Simulation summary

Formula  Symmetry  Case  Functional  Remark  Atomic volume [Å³/atom]  experiment
hexagonal InBNP  P6̄m2  -  r2SCAN+D3(BJ)  -  17  -
HfO2  C2/m  -0.8% biaxial strain in the (100) plane  PET-OMAD-S (machine-learned potential)  -  14  unstrained HfO2 (P21/c): volume = 11.53 Å³/atom (diffraction)
Al3As2Sb  P3m1  -  DFT-PBEsol  doubtful  25  -
rhombohedral In₃Ga₂Al₂P₇  R3m  -1.2% (101̄0) biaxial strain  DFT (LDA)  -  22  -
monoclinic In₄PAs₂Sb  Cm  -  DFT-r2SCAN  -  29  -
monoclinic VCuBr₂F  P2/m  -  DFT-PBEsol  -  20  -
rhombohedral In₅P₂Sb₃  R3m  -  PET-MAD-S 1.6+D3(BJ) (machine-learned potential)  -  31  -
face-centered cubic Nb  -  -  DFT-PBEsol  -  18  Nb (Im-3m): volume = 18.56 Å³/atom (diffraction)
defect chalcopyrite ZnIn₂Se₄  -  -2% (001) biaxial strain  DFT-PBEsol  -  27  unstrained ZnIn2Se4 (I-4): volume = 26.60 Å³/atom (diffraction)
cubic NiW₃  Fm3̄m  -  DFT-PBE  -  15  -
hexagonal GdRu₃Si₂  P6/mmm  -  MACE-MPA-0 (machine-learned potential)  -  16  -
ferroelectric orthorhombic ZrO₂  -  +3% [010] uniaxial strain  rigid-ion Morse (force field)  -  12  unstrained ZrO2 (Pca21): volume = 11.28 Å³/atom (diffraction)